Formula & Symmetry & expt. & Theory & Result \\
\hline
CuAl$_{3}$SnAs$_{4}$Se & P1, triclinic & - & r²SCANh & theoretical least direct gap 1.49 eV; theoretical band gap with spin-orbit coupling 1.45 eV; density 4.56 g/cm³; energy above competing phases 77 meV/atom \\
Li$_{3}$PoF & Pm$\bar{3}$m, cubic & - & hybrid DFT (HSE06) & theoretical least direct gap 3.15 eV; theoretical band gap with spin-orbit coupling 3.08 eV \\
Al$_{2}$Si$_{7}$C$_{7}$N$_{2}$ & P3m1, trigonal & - & hybrid DFT (HSE06) & theoretical least direct gap 2.47 eV \\
PbInF$_{7}$ & Pmmn, orthorhombic & - & HSE06+D3 & theoretical least direct gap 4.77 eV; theoretical band gap with spin-orbit coupling 4.76 eV; density 4.02 g/cm³; energy above competing phases 69 meV/atom \\
V2W3O14 & R-3m & - & hybrid DFT (HSE06) & theoretical least direct gap 3.53 eV; theoretical band gap with spin-orbit coupling 3.28 eV \\
LaB$_{3}$N$_{4}$ & P$\bar{6}$2c, hexagonal & - & hybrid DFT (HSE06) & theoretical least direct gap 2.67 eV \\
YBiS$_{3}$ & Pnma, orthorhombic & - & hybrid DFT (HSE06) & theoretical least direct gap 2.35 eV; theoretical band gap with spin-orbit coupling 1.72 eV \\
RbCl·H$_{2}$O & Pmm2, orthorhombic & - & hybrid DFT (HSE06) & theoretical least direct gap 6.15 eV \\
ZnCl2 & P42/nmc & - & hybrid DFT (HSE06) & theoretical least direct gap 5.40 eV \\
BiInF$_{8}$ & P$\bar{1}$, triclinic & - & HSE06+D3 & theoretical least direct gap 3.81 eV; theoretical band gap with spin-orbit coupling 3.73 eV; density 4.97 g/cm³; energy above competing phases 20 meV/atom \\
RbZnGaSb$_{2}$O$_{8}$ & P4$_{2}$/m, tetragonal & - & hybrid DFT (HSE06) & theoretical least direct gap 3.45 eV \\
RbGaPo$_{2}$ & C2/c, monoclinic & - & hybrid DFT (HSE06) & theoretical least direct gap 1.90 eV; theoretical band gap with spin-orbit coupling 1.12 eV; density 5.60 g/cm³; energy above competing phases 14 meV/atom \\
RbTaTeO6 & Imma & - & DFT (r2SCAN) & theoretical least direct gap 3.52 eV \\
KLuZrO$_{4}$ & P$\bar{4}$2$_{1}$m, tetragonal & - & hybrid DFT (HSE06) & theoretical least direct gap 5.19 eV \\
TiO$_{2}$ & C2/m, monoclinic & TiO2 (anatase, I41/amd): smallest direct gap = 3.98 eV (experiment quoted from earlier work) & r²SCAN+U & theoretical least direct gap 3.30 eV \\
CuNiO$_{2}$ & C2/m, monoclinic & - & r²SCAN+U & theoretical least direct gap 2.05 eV \\